Computed values

Task: estimate the r2SCAN+rVV10 result for NiCu$_3$ (Pmmm, orthorhombic) (remark: doubtful: it includes the strain energy of another functional's geometry).
Answer: formation enthalpy 0.03 eV/atom

Q: What does r²SCAN give for NbTi$_2$Mo (Fm-3m, cubic)?
A: The V/N is 16.4 Å³ per atom.

Task: estimate the r²SCAN result for InTaO$_4$ (F-43m, cubic) (remark: without LO-TO splitting).
Answer: highest Γ-point phonon frequency 1015 cm⁻¹
In experiments on InTaO4 (P2/c), the highest zone-centre phonon is 829 cm⁻¹ (powder, Raman scattering).

Task: estimate the r²SCAN result for Mg$_2$ScSn (P4/mmm, tetragonal) ((001)-plane biaxial strain: -1.2%) (remark: without LO-TO splitting).
Answer: highest Γ-point phonon frequency 281 cm⁻¹